DFT results

HSE06 hybrid DFT gives CsF5Pb2 (I4/mmm) an enthalpy of formation of -2.5 eV/atom.
DFT (PBEsol) gives Sr3AlO (Pm-3m) an electronic DOS in a window of about ±0.4 eV centered on the Fermi energy of 0.687 states/eV per atom.
DFT (PBEsol) predicts that Cu2NiRh (I-4m2) has a B0 of 209 GPa.
HSE06 hybrid DFT predicts that a Bi_Hg center in stannite Cu2HgSiTe4 (I-42m) (1 of 5 replaced) has a calculated highest occupied to lowest unoccupied eigenvalue gap of 0.563 eV, a M_tot per cell of 1 μB and a maximum site-projected spin moment of 0.281 μB.
r2SCAN meta-GGA predicts that a F_C center in rhombohedral CNi3 (1 of 8 replaced) (remark: doubtful: the average over energy may be far from the value at the Fermi level itself, and can even change the other way) has an electronic DOS in a window of about ±0.4 eV centered on the Fermi energy of 0.658 states/eV per atom.
DFT (PBEsol) gives a (101) slab of Ir3Si (I4/mcm) (slab thickness = 6.6 Å) an electronic DOS in a window of about ±0.2 eV centered on the Fermi energy of 0.871 states/eV per atom.
LAK predicts that Mo2Se8TaW (P-6m2) has an electronic DOS in a window of about ±0.4 eV centered on the Fermi energy of 0.193 states/eV per atom.
DFT (PBEsol) predicts that a (010) slab of IrSb2 (P21/c) (slab thickness = 13.1 Å) has a calculated band-gap energy of 0.0 eV. Measurements on bulk IrSb2 (P21/c) find a band gap of 0.98 eV (polycrystal, from high-temperature transport measurements).
rVV10 gives a neutral V_Se center (site 2 of 3) in ordered TaMoS2.5Se1.5 (P3m1) (48-atom cell, chemical potentials of the pure elements) an energy of formation of 2.9 eV.
HSE06 hybrid DFT gives a (010) slab of GeHgSe (P21/m) (slab thickness = 5.9 Å) a calculated band-gap energy of 1.2 eV.
PBEsol+SOC predicts that a 2D form of Cl6CrTi has a maximum site-projected spin moment of 2.992 μB and a maximum absolute site-resolved orbital moment m_orb of 0.021 μB.
r2SCAN meta-GGA predicts that a (100) slab of Gd2Te3 (Pnma) (slab thickness = 11.9 Å) has a specific surface energy of 0.3 J/m^2.
SevenNet-0 (machine-learned potential) gives a (001) slab of AuPd3Zn (C2/c) (slab thickness = 4.5 Å) a specific surface energy of 1.1 J/m^2.
HSE06 hybrid DFT predicts that a Cl_F center (next to 2 Li and 2 Mn) in F5Li2Mn (P-1) (1 of 20 replaced) has an a-axis lattice constant of 10.21 Å, a lattice parameter b of 4.946 Å, a unit-cell parameter c of 7.882 Å, a mean distance between the dopant and its 4 nearest neighbours of 2.470 Å and a change in cell volume per atom of 7.207 %.
PET-OMAD-S (machine-learned potential) predicts that Ta5NbW (Cm) has a mean atomic volume of 17 Å3/atom.
DFT (PBEsol) predicts that a neutral Zr-on-Ti antisite in a sheet of ZrTi3Se8 (36-atom cell) has a work function φ of 5.3 eV.
rMS-RPBEl gives ordered InTe0.5S0.5 (Pmn21) a directionally averaged hole effective mass (harmonic mean) of 0.451 mₑ.
r2SCAN meta-GGA gives an Al_Ge center (site 3 of 3) in Co6Ge6Li (P-31m) (1 of 18 replaced) an electronic DOS in a window of about ±0.4 eV centered on the Fermi energy of 0.739 states/eV per atom.
r2SCAN meta-GGA gives a (010) slab of O4VW (Pmn21) (slab thickness = 9.4 Å) a work function φ of 5.6 eV.
N12 gives substitutional K on the Rb site in RbCuC$_2$ (P4$_2$/mmc) (1 in 8) (remark: doubtful: it includes the strain energy of another functional's geometry) an energy of substitution of 0.0 eV.
DFT-LDA gives Al3As2GaIn2P4 (Cm) (remark: doubtful: it includes the strain energy of another functional's geometry) a mixing enthalpy with respect to Cm In5GaP4As2 and Cm Al5GaP4As2 of 7.448 meV per atom.
BEEF-vdW gives a neutral V_Br center (6-fold site) in Br5Na3Tl2 (C2/m) (supercell of 30 atoms) a M_tot per cell of 1 μB and a maximum site-projected spin moment of 0.076 μB.
HSE06 hybrid DFT gives a (10-11) slab of CuNi (R-3m) (slab thickness = 8.5 Å) (remark: doubtful: it includes the strain energy of another functional's geometry) a specific surface energy of 1.3 J/m^2.
SOGGA predicts that a neutral V_Au center (8-fold site) in Au3CuMg4 (R-3m) (32-atom cell, chemical potentials of the pure elements) (remark: doubtful: it includes the strain energy of another functional's geometry) has an energy of formation of 1.2 eV.